Calculations on rhombohedral yttrium aluminum oxide (YAlO₃) (R3̄c) ([0001] axis strained uniaxially by -1.2%) with DFT (PBEsol) (remark: without LO-TO splitting) yield a top optical phonon of 770 cm-1.

Calculations on rhombohedral Li₂Ag₄PtNi intermetallic (R3̄m) (using the Li₂Mg₄PtNi cell parameters) with DFT (PBE) yield a density of states within about 0.2 eV of the Fermi level of 0.376 states/eV per atom.

With DFT (PBEsol), we obtain for a free-standing 2D crystal of tantalum tungsten molybdenum selenide (TaWMo₂Se₈) a work function of 5.4 eV.

Calculations on rhombohedral chromium bromide (CrBr₃) (R3̄) with PBE0 yield a largest spin moment on one atom of 3.105 μB. Experimentally, CrBr3 (R-3) has an ordered moment of 2.74 μB (rhombohedral layered, for Cr, 6 K, neutron powder diffraction).

With PET-OMat-S (machine-learned potential), we obtain for rhombohedral VTiCN (R3m) an energy of formation of -1.1 eV/atom.

With DFT (PBEsol), we obtain for orthorhombic barium strontium zirconium oxide (BaSrZr₂O₆) (Amm2) a volume of 14 Å³/atom.

Calculations on cubic InBTeF₄ (F4̄3m) with LAK (remark: doubtful) yield a density of states within about 0.2 eV of the Fermi level of 0.049 states/eV per atom.

Calculations on monoclinic hafnium zirconium oxide (HfZrO₄) (Pc) ((001) biaxial strain, ε = -0.5%) with DFT (PBEsol) yield a volume of 11 Å³/atom.

With DFT (PBEsol), we obtain for In4GaAsSb4 (R-3m) (at 2 GPa) (remark: doubtful) a density of states within about 0.2 eV of the Fermi level of 0.564 states/eV per atom.

Calculations on orthorhombic MgSiN2 (Pna21) (-1% uniaxial strain along [100]) with DFT (PBE) yield a longest distance from N to its first shell of neighbours of 1.766 Å and a mean transverse strain of 0.258 %.

Calculations on rock-salt RbF (Fm-3m) with DFT (PBE) yield a volume of 24 Å³/atom. In the lab, it shows a volume of 22.43 Å³/atom (diffraction).

Calculations on ScGa2N3 (P3m1) with r2SCAN meta-GGA yield an energy of formation of -1.0 eV/atom.